At the DFT-PBE level, rhombohedral Sb (R-3m, rhombohedral) (under biaxial strain of +2.4% in the (0001) plane) shows a lattice constant a of 4.482 Å, a lattice constant c of 11.21 Å, a density of 6.222 g/cm³, a mean distance to the nearest neighbour of 2.985 Å, a shortest distance from Sb to its first shell of neighbours of 2.985 Å and a longest distance from Sb to its first shell of neighbours of 2.985 Å. In the lab, unstrained Sb (grey, R-3m) shows a density of 6.69 g/cm³. In the lab, unstrained Sb (trigonal, R-3m) shows a = 4.31 Å. At the DFT (LDA) level, TaAs (I41md) (-2.25% biaxial strain in the (001) plane) (remark: without LO-TO splitting) shows a highest zone-center phonon frequency of 279 cm⁻¹. In the lab, unstrained TaAs (non-centrosymmetric body-centred tetragonal, I41md) shows a highest zone-centre phonon of 260.9 cm⁻¹ (single crystal, 300 K, polarized Raman scattering). According to DFT (LDA), CoNi3Si8 (R-3m, rhombohedral) (-2% uniaxial deformation along [100]) has a volume of 13 Å³ per atom. At the vdW-DF level, cubic CsGeI3 shows a volume of 46 Å³ per atom. Experiment gives CsGeI3 (R3m) a volume of 42.79 Å³/atom (293 K, diffraction).